DFT results

| compound | space group | system | functional | remark | volume [Å³ per atom] | lab value |
|---|---|---|---|---|---|---|
| MgCd<sub>2</sub>SSe<sub>2</sub> | Imm2 | - | B3PW91 | - | 27.0 | - |
| Au-Ag-In compound Au<sub>8</sub>AgIn<sub>2</sub> | C2/m | - | PET-OMAD-S (machine-learned potential) | - | 17.7 | - |
| La<sub>2</sub>Ni<sub>2</sub>O<sub>5</sub> (lanthanum nickel oxide) | C2/c | at 6 GPa | DFT (r2SCAN) | - | 12.1 | - |
| PtIr<sub>2</sub>Si<sub>2</sub> (platinum iridium silicide) | P-3m1 | - | PET-OMat-S (machine-learned potential) | - | 14.9 | - |
| CrS (chromium sulfide) | P6<sub>3</sub>/mmc | - | DFT (r2SCAN) | - | 15.3 | volume 14.81 Å³/atom (diffraction) |
| Ga6IrTeSe | P-62c | - | DFT (r2SCAN) | - | 20.1 | - |
| Hf-Au-Zn compound HfAuZn<sub>4</sub> | P6/mmm | -2.4% uniaxial strain along [0001] | MACE-MPA-0 (machine-learned potential) | - | 16.0 | - |
| Au-Sn-Pb compound Au<sub>2</sub>Sn<sub>3</sub>Pb | Pn-3m | - | GAM | - | 28.9 | - |
| Ca-La-Au-Ga compound CaLaAuGa | P-43m | - | DFT (r2SCAN) | - | 25.7 | - |
| FeCoSi | Pnma | at 2.5 GPa | DFT (r2SCAN) | doubtful | 10.9 | - |
| HI3 | P21/m | at 1.5 GPa | r²SCAN+D3(BJ) | - | 32.7 | - |
| K<sub>5</sub>H<sub>4</sub>F | R-3m | - | TPSS | - | 22.2 | - |